Calculated properties

1. tetragonal SrLa<sub>3</sub>Mg<sub>2</sub> (space group No. 123): PET-OMat-S (machine-learned potential) atomic volume 36.1 Å3/atom
2. rhombohedral Mn<sub>3</sub>Fe<sub>3</sub>Co (space group No. 160): MEAM (force field) (remark: not the ground state) atomic volume 11.9 Å3/atom
3. AgAuSn8 (space group C222): GGA-PBEsol atomic volume 24.9 Å3/atom
4. hexagonal BaPt<sub>2</sub>In (space group No. 194): GGA-PBEsol atomic volume 25.2 Å3/atom
5. PtAuAg2 (space group Pmm2): EAM (force field) atomic volume 16.2 Å3/atom
6. Mn2PtAl3 (space group P4/mmm): GGA-PBEsol atomic volume 12.8 Å3/atom
7. Cu4ZrSnS6 (space group Cm): r2SCAN meta-GGA atomic volume 19.9 Å3/atom
8. monoclinic CaMg<sub>3</sub>Zn (space group No. 11): r2SCAN meta-GGA atomic volume 24.5 Å3/atom
9. CdRbSbBr₆ (space group P312): GGA-PBEsol atomic volume 37.3 Å3/atom
10. monoclinic ordered GaSe<sub>0.5</sub>S<sub>0.5</sub> (space group No. 8): PET-MAD-S 1.6+D3(BJ) (machine-learned potential) atomic volume 22.9 Å3/atom
11. monoclinic Hf<sub>2</sub>TiSnS<sub>6</sub>Se<sub>2</sub> (space group No. 8): rev-vdW-DF2 atomic volume 22.4 Å3/atom
12. monoclinic TiGa<sub>2</sub>F<sub>8</sub> (space group No. 12): GGA-PBEsol atomic volume 13.5 Å3/atom
13. hexagonal MnAu<sub>3</sub> (space group No. 194): GGA-PBEsol (remark: not the ground state) atomic volume 16.4 Å3/atom
14. orthorhombic Ti<sub>2</sub>Ta<sub>3</sub>NbMo<sub>10</sub> (space group No. 47): r2SCAN meta-GGA atomic volume 16.2 Å3/atom
15. orthorhombic Lu<sub>2</sub>ZrTiO<sub>7</sub> (space group No. 74): r2SCAN meta-GGA atomic volume 12.1 Å3/atom
16. Hf4NiSi (space group P4/mcc): PET-OMat-S (machine-learned potential) atomic volume 18.4 Å3/atom
17. UZr₃S₄Se₄ (space group Pm): r2SCAN meta-GGA atomic volume 20.1 Å3/atom
18. tetragonal Sc<sub>2</sub>FeIn (space group No. 123): r2SCAN meta-GGA atomic volume 18.6 Å3/atom
19. trigonal Li<sub>2</sub>PdBr<sub>6</sub> (space group No. 162): DFT-LDA atomic volume 23.4 Å3/atom
20. monoclinic LaCu<sub>2</sub>Ag<sub>2</sub>Si<sub>2</sub> (space group No. 10): PET-OMAD-S (machine-learned potential) atomic volume 16.7 Å3/atom
21. SrPdAuSn2 (space group P4/nmm): PET-MAD-S 1.6 (machine-learned potential) atomic volume 24.2 Å3/atom
22. TlGaSe2 (space group I4/mcm): MACE-MPA-0 (machine-learned potential) atomic volume 28.0 Å3/atom [experiment: volume = 26.01 Å³/atom (diffraction)]
23. orthorhombic magnesium selenite (MgSeO<sub>3</sub>) (space group No. 62): r2SCAN meta-GGA atomic volume 11.3 Å3/atom
24. Zr5TiPd10 (space group I4mm): GGA-PBEsol atomic volume 16.8 Å3/atom
25. tetragonal NbIr (space group No. 123): GGA-PBEsol atomic volume 15.5 Å3/atom [experiment: volume = 15.65 Å³/atom (diffraction)]
26. monoclinic CsK<sub>2</sub>HSe<sub>2</sub>O<sub>8</sub> (space group No. 8): GGA-PBEsol atomic volume 17.2 Å3/atom
27. tetragonal V<sub>4</sub>N<sub>3</sub> (space group No. 139): PET-OMAD-S (machine-learned potential) atomic volume 9.2 Å3/atom
28. orthorhombic B<sub>3</sub>P<sub>2</sub>N (space group No. 63): rev-vdW-DF2 atomic volume 13.2 Å3/atom
29. orthorhombic Ga<sub>3</sub>As<sub>2</sub>N (space group No. 36): GGA-PBEsol atomic volume 18.1 Å3/atom
30. Nb3Te (space group Pm-3n): r2SCAN meta-GGA atomic volume 18.3 Å3/atom
31. triclinic CuAgAl<sub>2</sub>S<sub>2</sub>Te<sub>2</sub> (space group No. 1): WC atomic volume 23.6 Å3/atom
32. GeSi3C3Sn (space group Amm2): PET-OMat-S (machine-learned potential) atomic volume 14.3 Å3/atom